{"compound": "copper indium telluride", "space_group": "R3m, no. 160", "system": "+1.6% biaxial strain in the (0001) plane", "measured": "unstrained CuInTe2 (I-42d): band gap = 1.06 eV", "method": "MS2", "calculated Eg [eV]": 0.0}
{"compound": "BiSb3S2Te4", "space_group": "Cm, no. 8", "system": "+1.6% uniaxial strain along [100]", "method": "PBE0", "calculated Eg [eV]": 0.9}
{"compound": "ordered In0.25Ga0.75As", "space_group": "P-43m, no. 215", "measured": "In0.25Ga0.75As (alloy, F-43m): band gap = 1.18 eV (film, strained on GaAs, optical measurement)", "method": "PBEsol", "remark": "doubtful: the gap is so narrow that the bands may be crossed or inverted", "calculated Eg [eV]": 0.1}
{"compound": "alpha-quartz silica", "space_group": "P3_221, no. 154", "system": "-1.2% biaxial strain in the (0001) plane", "measured": "unstrained SiO2 (P3221): volume = 12.55 Å³/atom (diffraction)", "method": "PET-MAD-S 1.6 (machine-learned potential)", "volume per atom [Å3/atom]": 12}
{"compound": "hexagonal Na3Sb", "space_group": "P63/mmc", "system": "+1.6% biaxial strain in the (0001) plane, other dimensions held", "method": "RPBE", "remark": "without LO-TO splitting", "highest Γ-point phonon frequency [1/cm]": 190}
{"compound": "Al3Ir", "space_group": "Pm-3m, no. 221", "method": "PBEsol", "volume per atom [Å3/atom]": 14}
{"compound": "SnPbGe2", "space_group": "Pmm2", "system": "-0.8% biaxial strain in the (100) plane", "method": "PBEsol", "density of states within about 0.2 eV of the Fermi energy [states/eV per atom]": 0.183, "energy relative to the unstrained structure [meV atom⁻¹]": 0.848, "average in-plane stress (σxx + σyy)/2 (tensile > 0) [GPa]": -0.552}
{"compound": "Al3Cu3Ru4", "space_group": "C2/m, no. 12", "system": "-1.5% biaxial strain in the (001) plane", "method": "PBEsol", "volume per atom [Å3/atom]": 13}